SnSiC2 (No. 160)
functional: PET-OMat-S (machine-learned potential)
mean atomic volume: 13.4 A^3/atom

BaPb3S2O10 (Cm)
functional: PW91
mean atomic volume: 17.1 A^3/atom

CaGaGeH (No. 156)
functional: GGA-PBE
mean atomic volume: 18.1 A^3/atom
lab value: volume 17.90 Å³/atom (diffraction)

InAs
functional: RPBE
mean atomic volume: 31.2 A^3/atom
lab value: volume 27.79 Å³/atom (diffraction)

HgZnSeTe (No. 156)
functional: PET-OMAD-S+D3(BJ) (machine-learned potential)
mean atomic volume: 27.3 A^3/atom

Na2CrO4 (No. 63)
functional: LDA+U
mean atomic volume: 12.8 A^3/atom
lab value: volume 13.84 Å³/atom (diffraction)

1T-SnSe2 (No. 164)
functional: PBE+D3(BJ)
mean atomic volume: 25.5 A^3/atom
lab value: volume 25.74 Å³/atom (diffraction)

γ-TiAl
functional: EAM (force field)
mean atomic volume: 16.7 A^3/atom

Ca6As2I2ClBr3 (P-4m2)
functional: GGA-PBEsol
mean atomic volume: 29.8 A^3/atom

CrSiTe3 (No. 148)
functional: PBE+D3(BJ)
mean atomic volume: 26.0 A^3/atom

PbSnSe2 (No. 25)
functional: LDA
mean atomic volume: 26.7 A^3/atom

Ni2PtFe3 (No. 12)
functional: EAM (force field)
mean atomic volume: 11.3 A^3/atom

β-Ga2O3 (C2/m)
functional: CHGNet 0.3.0 (machine-learned potential)
mean atomic volume: 11.0 A^3/atom
lab value: volume 10.44 Å³/atom (273 K, diffraction)

CdCl2 (No. 166)
functional: PBE+D3(BJ)
mean atomic volume: 24.9 A^3/atom
lab value: volume 24.94 Å³/atom (diffraction)

SnSi2Ge (No. 160)
functional: RPBE
mean atomic volume: 25.7 A^3/atom

RhCo4Ni2 (No. 160)
functional: SevenNet-l3i5 (machine-learned potential)
mean atomic volume: 11.5 A^3/atom